Simulation summary

| Compound | Symmetry | Case | Method | Remark | Result | observed |
|---|---|---|---|---|---|---|
| tetragonal SrCa3Ag2Pd2 | No. 115 | - | DFT-PBEsol | - | density of states within about 0.4 eV of the Fermi energy 0.469 states/eV per atom | - |
| Nb2TiSe6 | - | As atom occupying a Se lattice site (next to 1 Nb and 2 Ti) in a sheet, substitution level 1/18 | DFT-HSE06 | doubtful: it includes the strain energy of another functional's geometry | energy of substitution 1.11 eV | - |
| trigonal HfV8Mo3 | No. 156 | - | DFT-PBEsol | - | density of states within about 0.4 eV of the Fermi energy 0.831 states/eV per atom | - |
| scheelite-type ErCrO4 | - | - | DFT-HSE06 | doubtful | calculated E_gap 1.85 eV | - |
| In7GaSe6S2 | Pm | P substituting for S (site 2 of 2), 1 in 4 | r2SCAN+D4+SOC | doubtful: it includes the strain energy of another functional's geometry | energy of substitution 2.13 eV | - |
| tetragonal ScZr2Zn5 (100) surface | No. 139 | 11.1 Å thick | DFT-HSE06 | - | calculated E_gap 0.00 eV | - |
| B2 TiRu | No. 221 | In atom occupying a Ru lattice site, substitution level 1/16 | r2SCAN+SOC | - | density of states within about 0.4 eV of the Fermi energy 0.325 states/eV per atom | - |
| orthorhombic Sc2Pd5Al | No. 55 | W atom occupying a Sc lattice site, substitution level 1/8 | DFT-r2SCAN | - | lattice parameter a 5.574 Å; unit cell dimension b 10.93 Å; lattice constant c 4.123 Å; ⟨d⟩ from the doped site to its 12 NNs 2.792 Å; relative change in volume per atom -0.473 % | - |
| β-beryllium nitride (10-10) surface | - | 4.9 Å thick | DFT-HSE06 | - | calculated direct band gap 4.040 eV | Be3N2 (Ia-3): band gap 3.8 eV (film, ellipsometry) |
| trigonal BaSrZn2Sn2 (11-20) surface | No. 164 | 9.2 Å thick | DFT-r2SCAN | - | mean nearest-neighbour (NN) spacing 2.887 Å; vertical distance between the film's topmost and bottommost nuclei 7.103 Å; smallest interatomic separation 2.599 Å | - |
| tetragonal PtAg3 (100) surface | No. 139 | 6.1 Å thick | MACE-MPA-0 (machine-learned potential) | - | specific surface energy 1.03 J/m2 | - |
| trigonal La2Pd6Sn | No. 147 | neutral interstitial Pd, pure-element reservoirs, 27-atom supercell | PET-MAD-S 1.6 (machine-learned potential) | - | formation energy 0.64 eV | - |
| wurtzite gallium phosphide | No. 186 | Se atom occupying a Ga lattice site, 4.17% Se-doped | revPBE0 | doubtful | calculated largest gap near E_F 1.306 eV; calculated highest occupied to lowest unoccupied eigenvalue gap 1.306 eV | GaP (P63mc): band gap 2.19 eV (nanostructure, film, 10 K, photoluminescence excitation) |
| WO2F2 | - | Nb substituting for W in a sheet, 25% Nb | DFT (LDA) | - | work function 9.03 eV | - |
| orthorhombic Co3PdNi (010) surface | No. 63 | 11.2 Å thick | LDA (VWN) | - | magnetic moment 1.22 μB per atom | - |
| tetragonal Fe3Pt2Ni (110) surface | No. 123 | 3.7 Å thick | DFT-PBEsol | doubtful | spin polarization near the Fermi level -55.67 % | - |
| tetragonal Hf4CoAg (101) surface | No. 123 | 9.1 Å thick | DFT-HSE06 | doubtful: it includes the strain energy of another functional's geometry | specific surface energy 2.35 J/m2 | - |
| tetragonal AgInSn2 (110) surface | No. 123 | 9.3 Å thick | optB88-vdW | - | density of states within about 0.2 eV of the Fermi energy 0.453 states/eV per atom | - |
| delta-Pd2Al3 | P-3m1 | (11-20) surface, 8.4 Å film | r2SCAN+D3(BJ) | - | work function 4.78 eV | - |
| AuAg8 | I4/mmm | (100) surface, 12.9 Å film | DFT-HSE06 | doubtful: it includes the strain energy of another functional's geometry | specific surface energy 0.92 J/m2 | - |
| NaCl-type lutetium bismuthide | - | Si atom occupying a Bi lattice site, 25% Si-doped | DFT-r2SCAN | - | lattice parameter a 6.091 Å; ⟨d⟩ from the doped site to its 6 NNs 3.046 Å; relative change in volume per atom -5.503 % | - |
| orthorhombic Sc2CrSbO8 | No. 65 | Hf atom occupying a Sc lattice site, substitution level 1/8 | DFT-HSE06 | - | calculated highest occupied to lowest unoccupied eigenvalue gap 0.000 eV; net spin magnetisation per cell 5 Bohr magnetons; maximum site-projected spin moment 1.793 Bohr magnetons | - |
| Hf2RhZn | - | thin (110)-oriented layer, approximately 9 Å thick, with Cu on the outermost Rh sites | DFT-HSE06 | - | calculated E_gap 0.00 eV | - |
| Mg3Zr2 | R-3m | Nb substituting for Zr, 1 in 14 | DFT-PBEsol | - | density of states within about 0.4 eV of the Fermi energy 0.818 states/eV per atom | - |